Calculated properties

Within HSE12, CdZn₄Se₄Te [Cm] is found to have a computed largest gap near EF of 0.941 eV and a computed HOMO-LUMO gap of 0.941 eV. Within revPBE0, a neutral interstitial H atom (Hᵢ) in sodium calcium tin bromide (Na₂CaSnBr₆) [R3] (cell size N_atoms = 30) is found to have a computed largest gap near EF of 2.636 eV, a computed HOMO-LUMO gap of 2.102 eV, a total magnetic moment per cell of 1 μB and a largest local spin magnetic moment μ_spin of 0.312 μB. Within DFT (r2SCAN), mercury zinc selenide (HgZn₅Se₆) [P1] is found to have a computed largest gap near EF of 1.176 eV and a computed HOMO-LUMO gap of 1.176 eV. β-GaSe [P6₃/mmc] was studied in RS-DDH, where its computed largest gap near EF equals 1.966 eV and its computed HOMO-LUMO gap equals 1.966 eV. Experimentally, GaSe (P63/mmc) has a band gap of 2.0 eV. Within r2SCAN+rVV10, Zn substituting for Cu (Zn(Cu)) (site 2 of 2) in copper bismuth oxide (CuBiO₂) [P1̄] (sublattice concentration 1/6) is found to have a computed largest gap near EF of 0.989 eV and a computed HOMO-LUMO gap of 0.000 eV. Ge substituting for Nb in ferroelectric LiNbO3 [R3c] (1 in 8) was studied in r2SCAN+D3(BJ), where its computed largest gap near EF equals 3.514 eV and its computed HOMO-LUMO gap equals 0.000 eV. As measured, undoped LiNbO3 (R3c) has an optical gap of 3.7 eV (298 K). calcium molybdenum oxide (CaMo₂O₄) [Imma] was studied in GAM, where its computed largest gap near EF equals 0.935 eV and its computed HOMO-LUMO gap equals 0.935 eV. thoreaulite (Ta₂SnO₆) was studied in RS-DDH, where its computed largest gap near EF equals 3.296 eV and its computed HOMO-LUMO gap equals 3.296 eV. Zr substituting for Sn (Zr(Sn)) in SnGe₃O₈ [P2/m] (sublattice concentration 1/4) was studied in HSE12, where its computed largest gap near EF equals 4.234 eV and its computed HOMO-LUMO gap equals 4.234 eV. Ga₄TeSe₂S [P3m1] was studied in rev-vdW-DF2, where its computed largest gap near EF equals 0.504 eV and its computed HOMO-LUMO gap equals 0.504 eV. Within hybrid DFT (HSE06), Hg substituting for Ga (Hg(Ga)) (site 1 of 2) in gallium aluminum antimonide (GaAlSb₂) [P4̄m2] (sublattice concentration 1/6) is found to have a computed largest gap near EF of 0.926 eV and a computed HOMO-LUMO gap of 0.000 eV. The neutral I vacancy (V(I)) in lanthanum lead iodide (La₂PbI₂) [P3̄m1] (cell size N_atoms = 35) was studied in r2SCAN+D3(BJ), where its computed largest gap near EF equals 0.498 eV and its computed HOMO-LUMO gap equals 0.000 eV. Within DFT-PBEsol, C substituting for N (C(N)) (site 3 of 3) in Ga₄Al₂N₅P [R3] (sublattice concentration 1/10) (remark: doubtful: the moment doesn't fit the electron count, so bands are partly filled on this k-mesh) is found to have a computed largest gap near EF of 1.313 eV and a computed HOMO-LUMO gap of 0.000 eV. The neutral Ti vacancy (V(Ti)) in lead titanium oxide (PbTi₂O₅) [Pmmn] (cell size N_atoms = 32) was studied in hybrid DFT (HSE06), where its computed largest gap near EF equals 1.624 eV and its computed HOMO-LUMO gap equals 1.624 eV. Lu substituting for Sr (Lu(Sr)) (site 3 of 3) in delta-SrSiO₃ (sublattice concentration 1/6) was studied in DFT (r2SCAN), where its computed largest gap near EF equals 4.211 eV and its computed HOMO-LUMO gap equals 0.000 eV. Within hybrid DFT (HSE06), Cu₃PS₄ [Pmn2₁] is found to have a computed largest gap near EF of 2.330 eV and a computed HOMO-LUMO gap of 2.330 eV. Cs₂PbSbH [P2₁/m] was studied in hybrid DFT (HSE06), where its computed largest gap near EF equals 0.754 eV and its computed HOMO-LUMO gap equals 0.754 eV. Within TASK, B substituting for C (B(C)) in Si₄C [C2] (sublattice concentration 1/8) is found to have a computed largest gap near EF of 0.830 eV and a computed HOMO-LUMO gap of 0.000 eV. As measured, Si0.8C0.2 (alloy, amorphous) has a band gap of 2.0 eV (film, plasma-deposited from SiH4 and C2H4). Within HISS, Ag₃TaSe₂Te₂ [Cmm2] is found to have a computed largest gap near EF of 2.232 eV and a computed HOMO-LUMO gap of 2.232 eV. Within hybrid DFT (HSE06), P substituting for S (P(S)) (site 5 of 5) in Mg₂Pb₅S₅Se₂ [Cm] (sublattice concentration 1/15) is found to have a computed largest gap near EF of 0.395 eV and a computed HOMO-LUMO gap of 0.000 eV. The neutral As vacancy (V(As)) (next to 3 Al and 1 In) in indium aluminum arsenide (InAl₃As₄) [I2₁2₁2₁] (cell size N_atoms = 32) was studied in DFT-PBEsol, where its computed largest gap near EF equals 0.237 eV and its computed HOMO-LUMO gap equals 0.000 eV. Within hybrid DFT (HSE06), vanadium substituting for La in fergusonite LaNbO₄ [C2/c] (sublattice concentration 1/4) (remark: doubtful) is found to have a computed largest gap near EF of 3.344 eV. Experimentally, LaNbO4 (C2/c) has an optical gap of 4.35 eV (from a fit that allows for excitons, at an unstated temperature, by diffuse reflectance, on a powder). Within EV93, vanadium substituting for Ti in strontium titanium oxide (Sr₃TiO₅) [I4/mcm] (sublattice concentration 1/4) (remark: doubtful) is found to have a computed largest gap near EF of 2.175 eV. HfS3 [P21/m] was studied in DD-r2SCANH+SOC, where its computed largest gap near EF equals 2.287 eV and its computed HOMO-LUMO gap equals 2.287 eV. When it is measured, the band gap is 1.95 eV. The neutral La vacancy (V(La)) in hexagonal LaH₃O₃ [P6₃/m] (cell size N_atoms = 28) was studied in r2SCANh, where its computed largest gap near EF equals 4.823 eV, its computed HOMO-LUMO gap equals 0.000 eV, its total magnetic moment per cell equals 3 μB and its largest local spin magnetic moment μ_spin equals 0.386 μB. The neutral Mo vacancy (V(Mo)) in molybdenum bromide (MoBr₄) [C2/m] (cell size N_atoms = 30) was studied in hybrid DFT (HSE06) (remark: doubtful: the cell, or its vacuum, may be too small for this result), where its computed largest gap near EF equals 0.620 eV, its computed HOMO-LUMO gap equals 0.620 eV, its total magnetic moment per cell equals 4 μB and its largest local spin magnetic moment μ_spin equals 1.047 μB. Within HISS, scandium silver cobalt fluoride (ScAg₂CoF₇) [Imma] (remark: not the ground state; doubtful) is found to have a computed largest gap near EF of 4.179 eV and a computed HOMO-LUMO gap of 4.179 eV. Rb3KH4 [Pm-3m] was studied in DD-r2SCANH, where its computed largest gap near EF equals 5.331 eV and its computed HOMO-LUMO gap equals 5.331 eV. strontium calcium oxide (Sr₄CaO₅) [I4/m] was studied in r2SCAN+D3(BJ)-ATM, where its computed largest gap near EF equals 3.866 eV and its computed HOMO-LUMO gap equals 3.866 eV. NaBaIrH6 [F-43m] was studied in BLYP, where its computed largest gap near EF equals 3.282 eV and its computed HOMO-LUMO gap equals 3.282 eV. Within DFT (r2SCAN), neutral interstitial Li (Liᵢ) in elpasolite-type K₂LiFeF₆ (cell size N_atoms = 30) is found to have a computed largest gap near EF of 2.324 eV and a computed HOMO-LUMO gap of 0.000 eV. Within DFT (LDA), Mn₂Cl₂BrI [Cm] is found to have a computed largest gap near EF of 0.837 eV and a computed HOMO-LUMO gap of 0.837 eV.